| formula | space group | case | experimental value | theory | result |
|---|---|---|---|---|---|
| PbGe<sub>3</sub>O<sub>8</sub> | Immm | - | - | hybrid DFT (HSE06) | calculated direct gap E<sub>g</sub>,dir 2.292 eV |
| C8O4Te2 | Pnnm | +1% biaxial strain in the (001) plane | - | r²SCAN+D3(BJ) | calculated direct gap E<sub>g</sub>,dir 0.926 eV |
| Al<sub>2</sub>Ga<sub>2</sub>NAs<sub>3</sub> | P-4m2 | +2.25% biaxial strain in the (001) plane | - | r²SCAN+D3(BJ) | calculated direct gap E<sub>g</sub>,dir 1.011 eV |
| Al<sub>6</sub>C<sub>3</sub>N<sub>2</sub> | R-3m | +1% uniaxial strain along [1-100] | - | hybrid DFT (HSE06) | calculated direct gap E<sub>g</sub>,dir 1.189 eV |
| BaCuSbTe3 | P21/m | - | - | r²SCAN0 | calculated direct gap E<sub>g</sub>,dir 1.920 eV |
| C<sub>10</sub>H<sub>2</sub>F<sub>4</sub>O<sub>2</sub>Te | P-1 | - | - | HSEsol | calculated direct gap E<sub>g</sub>,dir 3.657 eV |
| TiLi<sub>2</sub>Ag<sub>2</sub>S<sub>4</sub> | I-42m | -2% uniaxial strain along [001] | - | PBE0 | calculated direct gap E<sub>g</sub>,dir 3.874 eV; median photon energy of the optical transitions 6.682 eV |
| γ-gallium(II) selenide | - | +1.5% uniaxial strain along [11-20], other dimensions held | unstrained GaSe (R3m): band gap = 2.0 eV | r²SCANh | calculated direct gap E<sub>g</sub>,dir 1.809 eV |
| CTe2 | Pbcn | -0.8% biaxial strain in the (001) plane | - | HSE06+D3 | calculated direct gap E<sub>g</sub>,dir 1.529 eV; hole effective mass m<sub>h</sub>* harmonically averaged over directions 0.470 m₀; E(ε) − E(0) 0.115 meV/atom; direction-averaged in-plane stress σ<sub>ip</sub> (positive for tension) -0.061 GPa |
| TiCs<sub>2</sub>I<sub>3</sub>Cl<sub>3</sub> | Fmm2 | - | - | evGW0@r²SCAN | calculated direct gap E<sub>g</sub>,dir 3.744 eV |
| Ag<sub>2</sub>CaC<sub>2</sub>O<sub>6</sub> | P-3 | - | - | SCAN | calculated direct gap E<sub>g</sub>,dir 3.319 eV |
| SrCaPb | Pnma | +3.6% shear strain between [010] and [001] | - | hybrid DFT (HSE06) | calculated direct gap E<sub>g</sub>,dir 0.669 eV |
| Hg<sub>2</sub>Cd<sub>4</sub>SeTe<sub>5</sub> | Cm | - | - | HSE12 | calculated direct gap E<sub>g</sub>,dir 1.095 eV |
| Ag<sub>2</sub>InYBa<sub>2</sub>S<sub>2</sub>Se<sub>4</sub> | C2/m | +1.5% uniaxial strain along [100] | - | hybrid DFT (HSE06) | calculated direct gap E<sub>g</sub>,dir 1.402 eV; hole effective mass m<sub>h</sub>* harmonically averaged over directions 0.474 m₀; E(ε) − E(0) 1.008 meV/atom; uniaxial normal stress (compression negative) 0.833 GPa |
| ZnCdMg<sub>2</sub>Te<sub>4</sub> | I-42m | +2% biaxial strain in the (001) plane, other dimensions held | - | DFT-PBEsol | calculated direct gap E<sub>g</sub>,dir 1.382 eV |
| Al<sub>3</sub>GaP<sub>2</sub>Sb<sub>2</sub> | Cm | +1% biaxial strain in the (001) plane | - | hybrid DFT (HSE06) | calculated direct gap E<sub>g</sub>,dir 0.971 eV; E(ε) − E(0) 1.976 meV/atom; direction-averaged in-plane stress σ<sub>ip</sub> (positive for tension) 1.277 GPa |
| CSe2 | R-3c | - | - | hybrid DFT (HSE06) | calculated direct gap E<sub>g</sub>,dir 2.985 eV |
| tin(II) sulfide | P6<sub>3</sub>mc | at 1.5 GPa | SnS (α, orthorhombic) at ambient pressure: smallest direct gap = 1.3 eV | DFT-PBEsol | calculated direct gap E<sub>g</sub>,dir 0.417 eV |
| SnCdAg<sub>2</sub>TeS<sub>2</sub>Se | Cm | +2.4% uniaxial strain along [010], other dimensions held | - | SCAN0 | calculated direct gap E<sub>g</sub>,dir 1.558 eV |
| Bi<sub>2</sub>SrBaO<sub>6</sub> | Cm | - | - | hybrid DFT (HSE06) | calculated direct gap E<sub>g</sub>,dir 1.785 eV; median photon energy of the optical transitions 4.905 eV |
| AlGa<sub>7</sub>Se<sub>5</sub>S<sub>3</sub> | P3m1 | +1.5% biaxial strain in the (0001) plane | - | rev-vdW-DF2 | calculated direct gap E<sub>g</sub>,dir 0.669 eV |
| Rb<sub>4</sub>HClBr<sub>2</sub> | P2/m | - | - | DD-RSH-CAM | calculated direct gap E<sub>g</sub>,dir 6.619 eV |
| HfSeTe | I2<sub>1</sub>2<sub>1</sub>2<sub>1</sub> | - | - | hybrid DFT (HSE06) | calculated direct gap E<sub>g</sub>,dir 2.369 eV; median photon energy of the optical transitions 5.219 eV |
| Na3GaI4 | I4/mmm | -1.5% uniaxial strain along [110] | - | AM05 | calculated direct gap E<sub>g</sub>,dir 2.080 eV |